Simulation summary

Formula, Symmetry, System, Theory, Remark, Result, observed
BiCdO2I, C2/m, -, r2SCAN+rVV10, -, volumetric mass density 7.31 g/cm³; ΔE vs. competing phases 8 meV per atom; cohesive energy E_c 3.39 eV/atom, -
cesium gold arsenide Cs3Au3As2, R-3m, -, r2SCAN, -, volumetric mass density 6.98 g/cm³; ΔE vs. competing phases -132 meV per atom; cohesive energy E_c 2.87 eV/atom, -
ilmenite-type CuVO3, R-3, -, r2SCAN, -, volumetric mass density 5.47 g/cm³; ΔE vs. competing phases -7 meV per atom; cohesive energy E_c 5.33 eV/atom, -
VSbO4 (vanadium antimonate), P2_1/m, -, r2SCAN+rVV10, -, shear modulus μ 18.7 GPa; elastic modulus (E) 46 GPa, -
intermetallic Mn3Bi2, Ibam, -, r2SCAN with spin-orbit coupling in second variation, -, r2SCAN orbital moment on the atom with the largest magnetic moment 0.056 μB, -
K2TeO3 (potassium tellurite), P-3, -, HSE06, -, calculated band gap 4.76 eV, -
lithium magnesium tantalum oxide Li3MgTaO5, P-1, start: r²SCAN, GW (G0W0@r2SCAN), -, calculated band gap 7.23 eV, -
rubidium iridium oxide Rb2IrO4, I4/mmm, -, r2SCAN, -, net spin moment 0.33 μ_B/atom, -
Li3EuBi2, P-3m1, -, "the Hubbard-I limit (on PBEsol, with multiplets scaled to measurement)", -, f-ion valence in the Hubbard-I approximation 2, -
K2Pb2S3, C2/c, -, r2SCAN+rVV10, -, volume 31.4 Å3/atom, -
Be7Se4S3, C2, -, HSEsol, -, calculated band gap 3.47 eV, -
ThB6 (thorium hexaboride), Pm-3m, -, PBE, -, net spin moment 0.00 μ_B/atom, -
tetragonal SrHfO3, I4/mcm, -, r2SCANh, -, net spin moment 0.00 μ_B/atom, -
zinc cobalt oxide ZnCoO2, Pmc2_1, -, r2SCAN+U, -, energy of antiparallel relative to parallel spins with identical cell and atomic positions -30.1 meV per magnetic atom; Δ(E_AFM − E_FM) per +1% volumetric strain 1.39 meV per magnetic atom; excess volume ΔV/V of the FM configuration over the antiparallel configuration 0.31 %; moment magnitude with parallel spin alignment relative to that with antiparallel alignment 1.02; fraction of the energy advantage of antiparallel over parallel spins lost on a 1% increase in volume 4.6 %; E_↑↑ − E_↑↓ with the same cell and atomic positions for both spin configurations 30 meV per magnetic atom, -
TlBaAsO4, P2_12_12_1, -, HSEsol, -, calculated E_g^dir 4.99 eV; volumetric mass density 6.72 g/cm³, -
CrMoSb2O6, R3, -, r2SCAN, -, largest atomic magnetic moment 2.27 μB; μ_0M_s 0.00 T; FM stabilisation energy against the most favourable competing order -242 meV per magnetic atom, -
Sm2Ta2O7Cl2, C2/m, -, HSE06, 4f levels left out, calculated band gap 4.81 eV, -
intermetallic Mg2RuZn, Fm-3m, -, r2SCAN, -, E_form -0.01 eV/atom, -
KB2F7, P2_1/c, -, G0W0@r2SCAN, -, minimum direct band gap E_g (G0W0 on r2SCAN) 13.92 eV; lowest direct bandgap relative to the fundamental bandgap (one-shot GW from r2SCAN) 0.01 eV, -
Mn2Ge, I4/mmm, -, LDA, -, net magnetization after relaxing the spin orientations 0.67 T; stabilisation of the most favourable collinear or non-collinear magnetic structure with respect to FM 57 meV per magnetic atom, -
barium aluminum silicide BaAlSi, P-6m2, -, r2SCAN+rVV10, -, E_form -0.48 eV/atom, -
FeAl (iron monoaluminide), P6/mmm, -, r2SCAN, -, net spin moment 0.00 μ_B/atom, -
intermetallic GdCuZn, Imm2, -, PBE, -, shear modulus μ 21.3 GPa; elastic modulus (E) 58 GPa, -
Pb2FeTaO6, C2, -, r2SCAN+U, -, calculated band gap 0.00 eV, -
rubidium gold arsenide Rb3Au3As2, R-3m, -, r2SCAN+rVV10, -, E_form -0.55 eV/atom, -
NaAu(IO3)4, P1, -, r2SCAN, -, volume 15.7 Å3/atom, "volume = 15.52 Å³/atom (293 K, diffraction)"
titanium niobium oxide TiNb2O3, Imma, -, r2SCAN+U, -, volume 12.1 Å3/atom, -
Ag2InAlTe4, I-4, -, HSE06, -, calculated E_g^dir 1.52 eV, -
cesium potassium aluminum arsenide Cs2KAlAs2, Ibam, -, HSE06, -, calculated E_g^dir 1.58 eV, -
nickel chromium bromide NiCrBr4, Pc, -, r2SCAN+U+rVV10, -, volumetric mass density 4.78 g/cm³, -
HoAu3, P63/mmc, -, r2SCAN, -, compression modulus 115 GPa, -
barium strontium iridium oxide Ba2SrIrO6, C2/m, -, PBE, -, E_form -2.08 eV/atom, -